compound & space group & case & theory & remark & result & experiment \\
\hline
SnMgO2 & - & two-dimensional (2D) nanosheet & DFT-PBE & - & computed bandgap energy 2.46 eV & - \\
Ru2Ni2CuAl5 & #10 & +1.2% uniaxial strain along [001] & DFT-PBE & - & near-Fermi-level density of states (DOS, window half-width ≈ 0.2 eV) 0.344 states/eV per atom & - \\
WSTe & P3m1 & on the lattice of HfSTe & LDA (VWN) & - & average electron speed at the Fermi level 1.483 10⁵ m/s & - \\
ordered InGa0.5Al0.5O3 & #8 & -3.6% biaxial strain in the (100) plane, other dimensions held & DFT-r2SCAN & - & m_e* 0.28 m0 & - \\
Ag5CuSn2 & #25 & +3% uniaxial strain along [100] & PBE+D3(BJ) & - & near-Fermi-level density of states (DOS, window half-width ≈ 0.2 eV) 0.283 states/eV per atom & - \\
TlKMnF4 & #107 & - & CHGNet 0.3.0+D3(BJ) (machine-learned potential) & - & bulk elastic modulus 43 GPa & - \\
ordered WSe0.5Te1.5 & #164 & - & DFT (LDA) & - & directionally averaged hole effective mass (harmonic mean) 0.673 m0 & - \\
InGa2P3 & #156 & -3.6% biaxial strain in the (11-20) plane & PET-OMAD-S (machine-learned potential) & - & E(ε) − E(0) 26.37 meV per atom; direction-averaged in-plane stress σ_ip (positive for tension) -5.469 GPa & - \\
GeHf2O6 & #21 & -2% biaxial strain in the (100) plane & CHGNet 0.3.0 (machine-learned potential) & - & E(ε) − E(0) 2.831 meV per atom; direction-averaged in-plane stress σ_ip (positive for tension) -0.927 GPa & - \\
CoNiSi4 & #141 & - & DFT-PBEsol & - & computed bandgap energy 0.00 eV & - \\
CrWN2 & #164 & - & DFT-PBEsol & doubtful & ΔE_f -0.78 eV atom⁻¹ & - \\
VSTe & - & two-dimensional (2D) nanosheet & DFT-PBEsol & doubtful & near-Fermi-level density of states (DOS, window half-width ≈ 0.2 eV) 0.583 states/eV per atom & - \\
MgZn2O3 & #156 & P3m1 order with 17% unlike pairs & PBE+D3(BJ) & doubtful: it includes the strain energy of another functional's geometry & ΔE_f -1.88 eV atom⁻¹ & - \\
Ga2AlBP4 & #8 & - & DFT-r2SCAN & - & computed minimum direct band gap 1.380 eV & - \\
tetradymite-type Sb2SeTe2 & R-3m & -1.6% biaxial strain in the (0001) plane & HSEsol & - & computed bandgap energy 0.00 eV & unstrained Sb2SeTe2 (R-3m): band gap 0.34 eV (296 K, optical transmission) \\
CrGaO3 & #155 & +0.75% biaxial strain in the (0001) plane & DFT-PBEsol & doubtful & directionally averaged hole effective mass (harmonic mean) 3.613 m0 & - \\
wurtzite aluminum antimonide & - & +1% biaxial strain in the (11-20) plane, other dimensions held & DFT-HSE06 & - & computed minimum direct band gap 1.441 eV & unstrained AlSb (F-43m): smallest direct gap 2.22 eV (300 K, optical) \\
Zr2GeSiO8 & C2 & - & DFT-PBE & - & computed minimum direct band gap 4.734 eV & - \\
NiMo & #123 & - & SevenNet-0 (machine-learned potential) & - & elastic stiffness constant C11 359.5 GPa; elastic stiffness constant C12 171.0 GPa; elastic stiffness constant C13 211.3 GPa; elastic stiffness constant C33 316.1 GPa; elastic stiffness constant C44 78.82 GPa & - \\
rhombohedral barium titanium oxide & - & +1.6% biaxial strain in the (0001) plane, other dimensions held & DFT-PBE & - & average distance from each atom to its closest neighbor 2.051 angstrom; shortest bond length from Ti to its first coordination sphere 1.863 angstrom; longest Ti–X distance (X = first-shell neighbor) 1.863 angstrom & - \\
CsCl-type rubidium chloride & - & +3% biaxial strain in the (111) plane, other dimensions held & DFT-PBE & - & E(ε) − E(0) 5.161 meV per atom; direction-averaged in-plane stress σ_ip (positive for tension) 0.897 GPa & - \\
NiPt & #156 & +1.6% biaxial strain in the (11-20) plane & PET-OMat-S (machine-learned potential) & - & average volume per atom 13.8 A^3/atom & - \\
YInGa2O6 & #146 & - & DFT-PBEsol & - & computed bandgap energy 2.46 eV & - \\
TaVB2 & #166 & on the lattice of TaVC2 & DFT (LDA) & - & near-Fermi-level density of states (DOS, window half-width ≈ 0.2 eV) 0.235 states/eV per atom; average electron speed at the Fermi level 4.953 10⁵ m/s & - \\
BaBiO3 & Pm-3m & - & MACE-MPA-0 (machine-learned potential) & - & relative energy vs. the C2/m polymorph 20.86 meV per atom & - \\
Ag2PbGeTe4 & #40 & -1.6% biaxial strain in the (001) plane & HSE06@PBE & - & computed minimum direct band gap 0.970 eV & - \\
thortveitite-type manganous pyrophosphate & - & at 3 GPa & DFT-r2SCAN & - & average volume per atom 11.2 A^3/atom & Mn2P2O7 (C2/m) at ambient pressure: volume 11.45 Å³/atom (diffraction) \\
ordered AlSe0.5S0.5 & #186 & - & PBEsol+D3 & - & directionally averaged hole effective mass (harmonic mean) 0.452 m0; polycrystalline shear modulus in the Voigt-Reuss-Hill approximation 22.38 GPa; VRH Young's modulus 56.39 GPa; elastic stiffness constant C11 103.9 GPa; elastic stiffness constant C12 28.63 GPa & - \\
NbWTe4 & #31 & -1.2% biaxial strain in the (100) plane & PBE+D3(BJ) & - & lattice parameter along the a axis 3.526 angstrom; unit cell dimension b 6.387 angstrom; c lattice constant 13.01 angstrom; crystal density 8.921 g/cm3; average distance from each atom to its closest neighbor 2.752 angstrom; shortest bond length from Nb to its first coordination sphere 2.750 angstrom & - \\
Y2AlN3 & #186 & - & DFT-PBEsol & - & average volume per atom 15.3 A^3/atom & - \\
Li2TiWO6 & R3 & -1.2% uniaxial strain along [0001] & DFT-PBE & - & average strain perpendicular to the loading direction 0.291 % & - \\
FeZnSn8 & C222 & - & DFT-PBE & - & crystal density 7.262 g/cm3; average distance from each atom to its closest neighbor 2.724 angstrom; lattice parameter along the a axis 6.525 angstrom; unit cell dimension b 11.58 angstrom; c lattice constant 6.480 angstrom; ⟨d⟩ from the Fe site to its 8 NNs 2.708 angstrom & - \\